| Formula | Symmetry | System | Theory | Remark | Result | experiment |
|---|---|---|---|---|---|---|
| NiBr2 | R-3m | +0.8% biaxial strain in the (0001) plane | r2SCAN+rVV10 | - | cell volume per atom 23.6 Å3/atom | unstrained NiBr2 (R-3m): volume 24.21 Å³/atom (diffraction) |
| D022 TaAl3 | - | - | DFT-PBEsol | - | softest optical mode frequency at q = 0 (negative if unstable) 162.2 1/cm | - |
| Co4B3 | C2/c | uniaxial [001] strain of -0.5% | DFT-PBE | - | electronic DOS in a window of about ±0.4 eV centered on the Fermi energy 0.950 states/eV per atom; spin polarization ratio near the Fermi energy -24.19 %; max. atomic spin moment ms 0.319 Bohr magnetons; energy relative to the unstrained structure 0.154 meV per atom; σ (uniaxial, tension positive) -1.081 GPa | - |
| Ni3Cd4 | C2/m | - | optB86b-vdW | doubtful: it includes the strain energy of another functional's geometry | formation energy from the elements 0.11 eV per atom | - |
| Sc2AlGa3N6 | Cm | at 3 GPa | HSEsol | - | calculated energy band gap 2.96 eV | - |
| ordered W0.5Mo0.5S2 | P-6m2 | +1.5% equibiaxial strain in (0001) | PBE+D3(BJ) | - | calculated Eg^dir 1.379 eV | unstrained W0.5Mo0.5S2 (alloy, P63/mmc): smallest direct gap 1.92 eV (80 K, reflectance) |
| ordered CdSe0.375Te0.625 | Pm | Pm chemical order, 33% hetero-pairs | LAK | doubtful: it includes the strain energy of another functional's geometry | formation energy from the elements -0.67 eV per atom | - |
| Al3Ti2 | R-3m | - | DFT-r2SCAN | doubtful | electronic DOS in a window of about ±0.2 eV centered on the Fermi energy 0.650 states/eV per atom | - |